Calculated properties

PBEsol gives Ag2ZnSiS4 (space group I-42m) a volume of 20.2 Å³/atom.
SevenNet-l3i5 (machine-learned potential) gives the Nb-Cr compound Nb5Cr (space group Cmmm) ((010)-plane biaxial strain: -3.6%, cell clamped out of plane) (remark: without LO-TO splitting) a highest zone-center phonon of 275 cm-1.
SOGGA11 predicts that the Ta-Pt-Ni compound TaPt2Ni (space group I4/mmm) has a volume of 14.9 Å³/atom.
HSE06 predicts that InGa4PAs4 (space group R3m) (+1.5% biaxial strain in the (0001) plane, other dimensions held) has a calculated band gap of 0.76 eV.
rev-vdW-DF2 gives the iron rhodium cobalt silicide FeRhCoSi (space group F-43m) (-1% [001] uniaxial strain) a volume of 12.0 Å³/atom.
r²SCAN gives KNaLiAlH6 (space group F-43m) a formation energy of -0.32 eV/atom.
M06-SX gives Ga3PSb2 (space group I-4m2) (pressurized to 1.5 GPa) a calculated smallest direct gap of 1.020 eV.
LDA gives ordered CdS0.5Se0.25Te0.25 (space group C2/m) a density of states within about 0.2 eV of the Fermi level of 0.205 states/eV per atom.
PBEsol gives Cd4S3Se (space group I4/mmm) a formation energy of -0.53 eV/atom.
HSE06+D3(BJ) gives silicon carbide (SiC) (space group Cmmm) (+6.75% shear, axes [010] and [100]) an energy relative to the unstrained cell of 3.205 meV/atom and a shear stress of 1.140 GPa.
rVV10 gives the palladium cadmium arsenide Pd5CdAs (space group P4/mmm) a formation energy of -0.33 eV/atom.
HSE06 predicts that the copper indium scandium oxide Cu3In2ScO6 (space group C2/m) has a calculated smallest direct gap of 2.417 eV.
LDA predicts that the sodium lutetium oxide Na3LuO3 (space group Pm-3m) has a formation energy of -2.34 eV/atom.
r²SCAN predicts that ordered K0.5Rb1.5Sr2BiAs (space group Imm2) has a hole mass (harmonic mean over directions) of 0.982 m_e, a highest zone-centre vibration of the computed cell of 158.2 cm⁻¹ and an energy of mixing from KRb3Sr4Bi4 and KRb3Sr4As4 in the I4mm structure of 8.491 meV/atom.
HSE06 predicts that K3H3BrCl2I3 (space group P1) has a calculated band gap of 5.02 eV.
r²SCAN predicts that niobium gallium carbide MAX phase (space group P63/mmc) has a density of states within about 0.2 eV of the Fermi level of 0.420 states/eV per atom.
PET-OMAD-S (machine-learned potential) predicts that the magnesium zirconium antimonide MgZrSb (space group P4/nmm) (remark: without LO-TO splitting) has a highest zone-center phonon of 238 cm-1.
revTPSS predicts that N2SZr3 (space group P63/mmc) has a calculated band gap of 0.00 eV.
HSE06 gives the cesium scandium telluride CsScTe2 (space group P63/mmc) a lowest optical phonon at the zone centre (negative if imaginary) of 29.44 cm⁻¹.
HSEsol gives cubic Laves phase Cr2Ti (-1.5% (001) biaxial strain) (remark: without LO-TO splitting) a highest zone-center phonon of 435 cm-1.
PBEsol predicts that WSi2 (space group Fddd) has a density of states within about 0.2 eV of the Fermi level of 0.311 states/eV per atom.
SG4 gives Be2CdS2Se (space group Cmc21) a mean electronic relative permittivity of 6.288 and a long-wavelength refractive index (mean over directions) of 2.507.
r²SCAN gives the Y-Au-Ag-Ga compound YAu2AgGa2 (space group P-3m1) a resistivity at 300 K of 30.0 μΩ cm.
PET-MAD-S 1.6 (machine-learned potential) gives ordered Ta0.25Nb0.75 (space group P2/m) (remark: without LO-TO splitting) a highest zone-center phonon of 175 cm-1.
Experimentally, LiPF6 (R-3) has a formation enthalpy of -2296 kJ/mol (298.15 K). HSE06 gives lithium hexafluorophosphate (LiPF6) (space group Fm-3m) a formation energy of -2.89 eV/atom.
PBEsol predicts that the Hf-Pd-Al compound HfPdAl2 (space group P4/mmm) has a resistivity times mean free path, ρλ (mean over directions) of 11.83 10⁻¹⁶ Ω m², a resistivity times mean free path, ρλ (in the basal plane) of 11.83 10⁻¹⁶ Ω m², a resistivity times mean free path, ρλ (along c) of 11.82 10⁻¹⁶ Ω m², a Poisson's ratio (Hill average) of 0.283, a longitudinal speed of sound in a polycrystal of 5.177 km/s and a transverse speed of sound in a polycrystal of 2.848 km/s.
RS-DDH gives SrAlInSnO6 (space group R3) (+2% biaxial strain in the (11-20) plane) a calculated smallest direct gap of 5.660 eV.
LDA predicts that Nb3V2Cr (space group Cmmm) has a calculated band gap of 0.00 eV.
r²SCAN predicts that In2AlPAs2 (space group P3m1) has a hole mass (harmonic mean over directions) of 0.171 m_e.
PBEsol gives the Mo-Ru-Ni compound Mo2RuNi (space group Pmm2) a lowest optical phonon at the zone centre (negative if imaginary) of 77.50 cm⁻¹, an electron-phonon coupling constant λ of 0.863 and an electrons' mean free path at 300 K of 2.746 nm.
rev-vdW-DF2 predicts that the titanium tungsten vanadium carbide TiWVC3 (space group P3m1) (-0.5% (10-10) biaxial strain) has a density of states within about 0.2 eV of the Fermi level of 0.473 states/eV per atom.
r²SCAN predicts that the Ba-Ca-Mg compound BaCa2Mg (space group P4/mmm) has a resistivity from phonons at 300 K (in the basal plane) of 37.37 μΩ cm, a resistivity from phonons at 300 K (along c) of 42.91 μΩ cm, an electron-phonon coupling constant λ of 0.449 and an electrons' mean free path at 300 K of 6.018 nm.